Simulation summary

With PBE0, we obtain for Bi1 Cd1 Cl1 O2 in P2₁/m a calculated minimum vertical band gap of 4.983 eV.
Calculations on half-Heusler LuNiSb with hybrid DFT (HSE06) yield a calculated minimum vertical band gap of 1.515 eV.
With r2SCAN+rVV10, we obtain for Al2 Ga1 N4 Sc1 in Pmm2 (ε_biax = +2% in the (001) plane) a calculated minimum vertical band gap of 3.158 eV.
Calculations on Al1 K1 Se2 in I4̄2d with rev-vdW-DF2 yield a calculated minimum vertical band gap of 2.489 eV.
Calculations on Al1 Au1 Se1 Te1 in I2₁2₁2₁ with hybrid DFT (HSE06) yield a calculated minimum vertical band gap of 1.177 eV.
With DD-PBE0, we obtain for Al1 Ga1 Te5 in I4̄ a calculated minimum vertical band gap of 1.871 eV.
With MS0, we obtain for Ba2Te2SeS in P1 a calculated minimum vertical band gap of 0.322 eV.
With HSE12s, we obtain for H4 Rb4 S1 Se2 Te1 in Cm a calculated minimum vertical band gap of 3.605 eV, a direction-averaged hole mass m_h (harmonic mean) of 1.081 m0, a G_Hill of 4.49 GPa, an E_Hill of 11.77 GPa, a Poisson's ratio (Voigt–Reuss–Hill average) of 0.311 and a polycrystalline longitudinal sound velocity of 2.343 km/s.
With r2SCAN+D3(BJ)-ATM, we obtain for beta-InSe (uniaxial strain ∥ [11̄00]: +2%, transverse dimensions constant) a calculated minimum vertical band gap of 0.721 eV. Experimentally, unstrained InSe (P63/mmc) has a band gap of 1.34 eV (single crystal, 17 K, optical absorption edge).
Calculations on Al1 F6 Sb1 in R3̄ with hybrid DFT (HSE06) yield a calculated minimum vertical band gap of 6.081 eV, a G_Hill of 22.29 GPa, an E_Hill of 44.79 GPa, an elastic stiffness c11 of 41.77 GPa, an elastic stiffness c12 of -16.22 GPa and an elastic stiffness c13 of 12.52 GPa.
Calculations on Hf3 O8 Ti1 in Immm (with the lattice vectors of Hf₃SiO₈) with DD-r2SCANH yield a calculated minimum vertical band gap of 5.182 eV.
Calculations on GaIn3N4 in Pmn21 with hybrid DFT (HSE06) yield a calculated minimum vertical band gap of 1.169 eV.
Calculations on Ba3SrNb2O9 in P-3m1 (-3% biaxial strain in the (10-10) plane) with DFT-LDA yield a calculated minimum vertical band gap of 2.972 eV.
Calculations on Ca1 K2 S4 Zr1 in P2/m with hybrid DFT (HSE06) yield a calculated minimum vertical band gap of 2.078 eV.
Calculations on Mg3NSb in Pm-3m with hybrid DFT (HSE06) yield a calculated minimum vertical band gap of 1.567 eV. When Mg3NSb (Pm-3m) is measured, the smallest direct gap is 1.3 eV (film, 295 K, optical absorption onset).
With hybrid DFT (HSE06), we obtain for Al1 As2 B2 P1 in Imm2 (P = 5 GPa) a calculated minimum vertical band gap of 1.989 eV.
Calculations on Ag1 Ga1 Hg2 Te4 in I4̄2m (ε_biax = -2.4% in the (001) plane) with HSEsol yield a calculated minimum vertical band gap of 0.551 eV, a strain energy E_s of 5.930 meV atom⁻¹ and a mean biaxial stress (tension positive) of -1.268 GPa.
Calculations on B1 S1 in Fmm2 with rMS-RPBEl yield a calculated minimum vertical band gap of 3.568 eV.
With DFT (r2SCAN), we obtain for As1 O4 Sc1 in P2/c a calculated minimum vertical band gap of 3.806 eV.
With DSH, we obtain for Ag1 Al1 S4 Zn2 in I4̄2m (with the lattice vectors of NaZn₂AlS₄) a calculated minimum vertical band gap of 3.542 eV.
With DFT (r2SCAN), we obtain for Cd1 P3 Sb1 Sn2 Zn1 in P1 a calculated minimum vertical band gap of 0.543 eV.
Calculations on Be1 Mg3 Se4 in I4̄2m with GW (G0W0@r2SCAN) yield a calculated minimum vertical band gap of 4.418 eV.
With hybrid DFT (HSE06), we obtain for Bi1 In2 O8 Sb1 in Immm a calculated minimum vertical band gap of 1.435 eV and a direction-averaged hole mass m_h (harmonic mean) of 1.539 m0.
Calculations on In2TeS4 in C2/m (-2.25% biaxial strain in the (001) plane) with HSE06+D3 yield a calculated minimum vertical band gap of 2.126 eV.
Calculations on Ag2 Cd1 S1 Se3 Si1 in Cm with HSE12 yield a calculated minimum vertical band gap of 1.938 eV, a G_Hill of 17.39 GPa, an E_Hill of 47.09 GPa, a Poisson's ratio (Voigt–Reuss–Hill average) of 0.354, a polycrystalline longitudinal sound velocity of 3.845 km/s and a S-wave velocity of the polycrystalline material of 1.828 km/s.
With vdW-DF-C09, we obtain for NaYSeTe in I212121 (+0.8% biaxial strain in the (001) plane) a calculated minimum vertical band gap of 2.278 eV.
Calculations on As3 Ga2 In5 P4 in R3m with DFT (r2SCAN) yield a calculated minimum vertical band gap of 0.382 eV.
With DFT (PBEsol), we obtain for Cd2 Hg1 Se5 Zn2 in R3m (remark: doubtful: the gap is so narrow that the bands may be crossed or inverted) a calculated minimum vertical band gap of 0.080 eV.
Calculations on Ga2 Se1 Si1 in I4̄2d (ε_biax = +1% in the (100) plane) with r2SCAN0 yield a calculated minimum vertical band gap of 2.590 eV.
Calculations on O8 Si1 Sn3 in P4̄m2 (P = 2.5 GPa) with r2SCAN+SOC yield a calculated minimum vertical band gap of 2.639 eV.
Calculations on Br2 Cl1 Tl1 in P1 with SOGGA11 yield a calculated minimum vertical band gap of 2.409 eV.
Calculations on Sn2Ge3S2Te3 in Cm (-1% uniaxial strain along [100]) with AM05 yield a calculated minimum vertical band gap of 0.470 eV.